Computed values

1. PtS in P42/mmc: DFT (r2SCAN) cell parameter a 3.495 Å, lattice constant c 6.111 Å, density ρ 10.10 g/cm^3, mean distance to the closest neighbouring atom 2.321 Å, average distance from S to its 4 nearest neighbors 2.321 Å [experimental value: a = 3.465, c = 6.104 Å (cooperite), density = 10.254 g/cm³ (cooperite, X-ray)]
2. intermetallic Ta4NiCo in I422: DFT (r2SCAN) cell parameter a 6.134 Å, lattice constant c 4.902 Å, density ρ 15.15 g/cm^3, mean distance to the closest neighbouring atom 2.557 Å, minimum first-shell coordination distance d_min of Co 2.451 Å, longest Co–neighbour distance in the first coordination sphere 2.610 Å
3. monoclinic Ba2BiTaO6, uniaxial strain ∥ [001]: +2%: DFT (r2SCAN) cell parameter a 10.50 Å, unit cell dimension b 5.994 Å, lattice constant c 6.232 Å, density ρ 7.954 g/cm^3, mean distance to the closest neighbouring atom 2.179 Å, minimum first-shell coordination distance d_min of O 1.994 Å
4. A15 Cr3Pt, pressurized to 3 GPa: DFT (r2SCAN) cell parameter a 4.621 Å, density ρ 11.82 g/cm^3, mean distance to the closest neighbouring atom 2.379 Å, minimum first-shell coordination distance d_min of Cr 2.310 Å, longest Cr–neighbour distance in the first coordination sphere 2.830 Å, volume strain εV -1.045 % [experimental value: Cr3Pt (A15, Pm-3n) at ambient pressure: a = 4.706 Å]
5. intermetallic LaPdCu2 in R3m: DFT (r2SCAN) cell parameter a 4.264 Å, lattice constant c 14.74 Å, density ρ 7.994 g/cm^3, mean distance to the closest neighbouring atom 2.627 Å
6. Sn2Pb3Si3 in Cmm2, -1% biaxial strain in the (001) plane: DFT (r2SCAN) cell parameter a 8.688 Å, unit cell dimension b 8.781 Å, lattice constant c 6.429 Å, density ρ 6.388 g/cm^3, mean distance to the closest neighbouring atom 2.587 Å, minimum first-shell coordination distance d_min of Si 2.437 Å
7. carbon dioxide in R-3c: r2SCAN+D3(BJ) (remark: doubtful) cell parameter a 9.784 Å, lattice constant c 12.09 Å
8. strontium orthogermanate in P2_1/c: DFT (r2SCAN) cell parameter a 5.844 Å, unit cell dimension b 7.218 Å, lattice constant c 11.10 Å, density ρ 4.964 g/cm^3, mean distance to the closest neighbouring atom 1.954 Å, β (conventional cell) 116.9 degrees
9. TiF2Cl2 in P2/c, pressurized to 4.5 GPa: r2SCAN+D3(BJ) cell parameter a 4.779 Å, unit cell dimension b 7.293 Å, lattice constant c 4.765 Å, density ρ 3.147 g/cm^3, mean distance to the closest neighbouring atom 1.986 Å, ⟨d⟩ from the Ti site to its 2 NNs 1.873 Å
10. C3BrN in P21/m: HSE06+D3 cell parameter a 5.294 Å, unit cell dimension b 6.486 Å, lattice constant c 5.969 Å, density ρ 2.115 g/cm^3, mean distance to the closest neighbouring atom 1.300 Å, β (conventional cell) 95.18 degrees
11. 1T-titanium(IV) sulfide in P-3m1: r2SCAN+D3(BJ) cell parameter a 3.403 Å, lattice constant c 5.696 Å, density ρ 3.255 g/cm^3, mean distance to the closest neighbouring atom 2.415 Å, average distance from S to its 3 nearest neighbors 2.415 Å [experimental value: a = 3.41 Å (CdI2 type), density = 3.28 g/cm³]
12. Al3PSb2 in P3m1, uniaxial strain ∥ [0001]: +0.8%: DFT (r2SCAN) cell parameter a 4.196 Å, lattice constant c 20.83 Å, density ρ 3.718 g/cm^3, mean distance to the closest neighbouring atom 2.524 Å, minimum first-shell coordination distance d_min of Sb 2.619 Å, longest Sb–neighbour distance in the first coordination sphere 2.680 Å
13. δ-Pd2Al3 in P-3m1, at 3 GPa: DFT (r2SCAN) cell parameter a 4.181 Å, lattice constant c 5.144 Å, density ρ 6.264 g/cm^3, mean distance to the closest neighbouring atom 2.517 Å, minimum first-shell coordination distance d_min of Al 2.510 Å, longest Al–neighbour distance in the first coordination sphere 3.026 Å [experimental value: Pd2Al3 (P-3m1) at ambient pressure: density = 6.132 g/cm³ (X-ray); Pd2Al3 (hexagonal, P-3m1) at ambient pressure: a = 4.216, c = 5.166 Å (X-ray diffraction)]
14. zirconium zinc nitride (Zr2ZnN) in R-3m: DFT (PBEsol) cell parameter a 3.251 Å, lattice constant c 20.59 Å, density ρ 6.920 g/cm^3, mean distance to the closest neighbouring atom 2.408 Å
15. Al3PAsSb in Cm: DFT (r2SCAN) cell parameter a 13.53 Å, unit cell dimension b 4.079 Å, lattice constant c 5.770 Å, density ρ 3.556 g/cm^3, mean distance to the closest neighbouring atom 2.439 Å, β (conventional cell) 115.2 degrees
16. fergusonite lutetium niobate: DFT (r2SCAN) cell parameter a 7.013 Å, unit cell dimension b 10.83 Å, lattice constant c 5.053 Å, density ρ 7.746 g/cm^3, mean distance to the closest neighbouring atom 1.945 Å, β (conventional cell) 132.2 degrees [experimental value: a = 6.981, b = 10.827, c = 5.041 Å (single crystal, single-crystal X-ray diffraction, on the paper's own axes)]
17. intermetallic VMo3Cu4Al4 in I4mm, pressurized to 4 GPa: DFT (r2SCAN) cell parameter a 4.397 Å, lattice constant c 16.82 Å, density ρ 7.159 g/cm^3, mean distance to the closest neighbouring atom 2.533 Å, minimum first-shell coordination distance d_min of V 2.524 Å, longest V–neighbour distance in the first coordination sphere 3.110 Å
18. chalcopyrite CuGaSe2 in I-42d: DFT (r2SCAN) cell parameter a 5.610 Å, lattice constant c 11.10 Å, density ρ 5.536 g/cm^3, mean distance to the closest neighbouring atom 2.415 Å, average distance from Cu to its 4 nearest neighbors 2.409 Å [experimental value: a = 5.618, c = 11.01 Å (chalcopyrite, 298 K), density = 5.56 g/cm³ (chalcopyrite)]
19. magnesium germanium nitride in R-3m: DFT (PBEsol) cell parameter a 2.964 Å, lattice constant c 14.91 Å, density ρ 5.487 g/cm^3, mean distance to the closest neighbouring atom 2.079 Å, minimum first-shell coordination distance d_min of Ge 2.040 Å, longest Ge–neighbour distance in the first coordination sphere 2.040 Å [experimental value: MgGeN2 (Pna21): density = 4.41 g/cm³ (X-ray density, X-ray powder diffraction)]
20. zinc molybdenum nitride (ZnMoN2) in P6_3/mmc, +1% isotropic strain within the (0001) plane: DFT (r2SCAN) cell parameter a 2.938 Å, lattice constant c 10.66 Å, density ρ 7.889 g/cm^3, mean distance to the closest neighbouring atom 2.143 Å, minimum first-shell coordination distance d_min of Mo 2.129 Å, longest Mo–neighbour distance in the first coordination sphere 2.129 Å
21. intermetallic BaMgAl3 in F222: DFT (r2SCAN) cell parameter a 6.542 Å, unit cell dimension b 6.540 Å, lattice constant c 11.79 Å, density ρ 3.195 g/cm^3, mean distance to the closest neighbouring atom 2.910 Å, average distance from Al to its 4 nearest neighbors 2.793 Å
22. intermetallic MnGa4 in Im-3m: DFT (r2SCAN) cell parameter a 5.572 Å, density ρ 6.410 g/cm^3, mean distance to the closest neighbouring atom 2.413 Å, minimum first-shell coordination distance d_min of Ga 2.413 Å, longest Ga–neighbour distance in the first coordination sphere 2.413 Å [experimental value: a = 5.596 Å (cubic PtHg4 type, 300 K, powder X-ray diffraction)]
23. Rb2I2BrCl in Cm: DFT (PBEsol) cell parameter a 22.85 Å, unit cell dimension b 4.710 Å, lattice constant c 4.690 Å, density ρ 3.555 g/cm^3, mean distance to the closest neighbouring atom 3.046 Å, average distance from Rb to its 5 nearest neighbors 3.358 Å
24. KSnFI2 in P2_1/m: r2SCAN+D3(BJ) cell parameter a 8.264 Å, unit cell dimension b 4.488 Å, lattice constant c 9.170 Å, density ρ 4.501 g/cm^3, mean distance to the closest neighbouring atom 2.641 Å, β (conventional cell) 110.9 degrees